DFT results

* GaAl₄PN₄ [P1]: DFT (PBEsol) ε(0) 10.6
* ordered Mg₀.₅Cd₀.₅S [R3m]: HSE12 computed energy band gap 3.29 eV
* ordered Sn₀.₁Ge₀.₁Si₀.₈ [Cm]: DFT (r2SCAN) directional harmonic mean hole mass ⟨1/mh*⟩⁻¹ 0.204 m₀, maximum zone-centre phonon frequency ω_max of the modelled cell 499.3 cm^-1, E_mix (ref. GeSi₄ and SnSi₄, both C2/m) 5.548 meV atom⁻¹
* ordered Sc₀.₇₅Al₀.₂₅N [Pm3̄m], -1.5% uniaxial strain parallel to [001]: DFT (r2SCAN) computed energy band gap 0.73 eV
* CsRbSr₂P₂ [P4mm]: PET-MAD-S 1.6 (machine-learned potential) elastic stiffness constant C44 4.23 GPa, Voigt-Reuss-Hill Poisson ratio ν_VRH 0.306
* Mg₅HgO₆ [P3̄m1]: DFT (r2SCAN) effective mass of electrons 0.63 m₀
* lanthanum sulfofluoride [R3̄m]: LC-ωPBE computed energy band gap 8.89 eV; vs measured: LaSF (P4/nmm): band gap 2.71 eV (powder, diffuse reflectance)
* La₃AuGa₂ [P4/mmm], ε_biax = -2.25% in the (001) plane: DFT (PBEsol) density of states within about 0.2 eV of the Fermi energy 0.958 states/eV per atom, energy relative to the unstrained structure 4.199 meV atom⁻¹, ⟨σ∥⟩ (tension positive) -0.646 GPa
* Ga₃AlSbP₃ [Pm]: MS-PBEl atomic volume 22.6 Å^3/atom
* GeCu₂O₄ [Fddd], ε_biax = +1% in the (110) plane: DFT (PBEsol) (remark: doubtful: it relaxed to a cell whose proportions differ from the given one's by over 8%; without LO-TO splitting) highest optical phonon frequency at Γ 725 cm^-1
* CsAgSnCl₆ [P312]: SOGGA11 (remark: doubtful: it includes the strain energy of another functional's geometry) heat of formation -0.98 eV per atom
* SrPbAlNbO₆ [F4̄3m]: Hartree-Fock computed energy band gap 11.48 eV
* Hg₂Cd₃S₄Se [R3m], ε_biax = +3% in the (0001) plane: Stillinger-Weber (force field) (remark: without LO-TO splitting) highest optical phonon frequency at Γ 360 cm^-1
* Ga₂Al₂BiSb₃ [C2]: DFT (r2SCAN) heat of formation -0.19 eV per atom
* K₄CdAs₂ [R3̄m]: DFT (r2SCAN) a 5.786 Å, c-axis length 27.85 Å, density 2.583 g/cm^3, average nearest-neighbor distance 2.995 Å, shortest Cd nearest-neighbour distance 2.486 Å, d_max from Cd to its first coordination shell 2.486 Å; vs measured: a = 5.797, c = 27.724 Å (diffraction)
* lead(II) zirconate [R3̄]: DFT (r2SCAN) (remark: doubtful: two programs disagree under PBEsol) c-axis length 19.65 Å, average distance from the Pb site to its 6 nearest neighbors 2.976 Å
* gallium monophosphide [P4₂/mnm]: DFT (r2SCAN) computed energy band gap 1.43 eV; vs measured: GaP (F-43m): band gap 2.2 eV
* CsTlSnCl₅Br [Imm2]: SevenNet-0 (machine-learned potential) heat of formation -1.33 eV per atom
* MoPtTe4 [P-3m1]: DFT-LDA heat of formation -0.19 eV per atom
* BaNb₂F₆ [P3̄1m]: DFT-LDA atomic volume 14.2 Å^3/atom
* KCuS [Cmcm]: N12 effective mass of electrons 0.60 m₀
* TeSe₃O₈ [Ama2]: HSE06+D3(BJ) computed energy band gap 4.66 eV
* BeHgS2 [I-42d]: HISS+SOC computed lowest direct band-gap energy E_dir 2.943 eV
* FePdPt₂ [P4/mmm], +0.75% uniaxial strain parallel to [110]: DFT (PBEsol) (remark: doubtful) Fermi velocity averaged over the Fermi surface 2.819 10⁵ m/s, spin polarization ratio near the Fermi energy -43.82 %